Calculations on orthorhombic Mg2CdZnTe4 in Pmm2 with PET-MAD-S 1.6 (machine-learned potential) yield a formation energy of -0.83 eV per atom.
Calculations on K2InGaS4 in I-4 with DFT-HSE06 yield a formation energy of -1.09 eV per atom.
Calculations on Ba3SeTe2 in P-3m1 with DFT-r2SCAN yield a formation energy of -2.20 eV per atom.
Calculations on Ag2CdGeTe4 in I-42m with DFT (LDA) yield a formation energy of -0.01 eV per atom.
With DFT-r2SCAN, we obtain for Li4SrAs2 in R-3m a formation energy of -1.02 eV per atom.
With DFT-HSE06, we obtain for orthorhombic Ag2GeS3 in Cmc2_1 a formation energy of -0.32 eV per atom. Experiment gives it a formation enthalpy of -198 kJ/mol (298 K, EMF).
Calculations on cubic MnZrF6 in Fm-3m with DFT-r2SCAN yield a formation energy of -3.61 eV per atom.
With LAK, we obtain for hexagonal Sc4InC2S in P-6m2 a formation energy of -1.07 eV per atom.
Calculations on tetragonal MgAg4P2 in P4_2/mnm with rVV10 (remark: doubtful: it includes the strain energy of another functional's geometry) yield a formation energy of 0.03 eV per atom.
Calculations on monoclinic La5Nb2O12 in C2/m with BEEF-vdW yield a formation energy of -3.35 eV per atom.
With DFT-HSE06, we obtain for TaRh2 in P63/mmc a formation energy of -0.70 eV per atom.
Calculations on rhombohedral Cu2ScAlO4 in R-3m (1 + 1 superlattice) with WC (remark: doubtful: it includes the strain energy of another functional's geometry) yield a formation energy of -2.25 eV per atom.
With DFT-r2SCAN, we obtain for trigonal Rb2SnH6 in P-3m1 a formation energy of -0.07 eV per atom.
With DFT-r2SCAN, we obtain for monoclinic Mg2Pt in C2/c a formation energy of -0.65 eV per atom. As measured, Mg2Pt (I4/mcm) has a formation enthalpy of -195.6 kJ/mol (powder, 298 K, solution calorimetry in tin).
Calculations on tetragonal MgRh2NiC in P4/mmm with SCAN+rVV10 yield a formation energy of -0.27 eV per atom.
With DFT-HSE06, we obtain for tetragonal Gd5YAg4Al2 in I4/mmm a formation energy of -0.32 eV per atom.
Calculations on Na3IF2 in P-3m1 with PET-MAD-S 1.6 (machine-learned potential) yield a formation energy of -2.32 eV per atom.
Calculations on tetragonal RbAuC2 in P4/mmm with DFT-HSE06 yield a formation energy of 0.15 eV per atom.
With DFT-PBEsol, we obtain for Hf2TiRu3Al6 in Imm2 a formation energy of -0.51 eV per atom.
Calculations on monoclinic Cs3In2I5 in C2/m with MS0 (remark: doubtful: it includes the strain energy of another functional's geometry) yield a formation energy of -1.24 eV per atom.
Calculations on cubic TiNi4Pt in F-43m with DFT (LDA) (remark: doubtful: it includes the strain energy of another functional's geometry) yield a formation energy of -0.42 eV per atom.
Calculations on AgCuIn2S4 in I-42m with DFT-PBEsol yield a formation energy of -0.48 eV per atom.
With MACE-MPA-0+D3(BJ) (machine-learned potential), we obtain for BaCa2Pb3S6 in C2/m a formation energy of -1.43 eV per atom.
With PET-OMat-S (machine-learned potential), we obtain for CoPtSi2 in Pmc21 a formation energy of -0.62 eV per atom.
With DFT-PBEsol, we obtain for trigonal CdHfN2 in P3m1 a formation energy of -0.85 eV per atom.
With DFT (LDA), we obtain for orthorhombic Ag2GeSe2Te in Cmc2_1 (remark: doubtful: it includes the strain energy of another functional's geometry) a formation energy of -0.06 eV per atom.
Calculations on trigonal HgZn5S3Se3 in P3m1 with DFT-PBEsol yield a formation energy of -0.63 eV per atom.
Calculations on BaBO3 in P1 with DFT-r2SCAN yield a formation energy of -2.57 eV per atom.
With SevenNet-0 (machine-learned potential), we obtain for tetragonal La2Pd2O5 in P4_2/m a formation energy of -2.20 eV per atom.
With r2SCAN+SOC, we obtain for tetragonal CuZn2Ga in P4/mmm a formation energy of 0.02 eV per atom.
With PET-OMAD-S (machine-learned potential), we obtain for Mg3ZnZr4Bi4 in I4mm a formation energy of -0.35 eV per atom.
Calculations on tetragonal Pt3Ni2Ag in P4/mmm with DFT-PBEsol yield a formation energy of -0.04 eV per atom.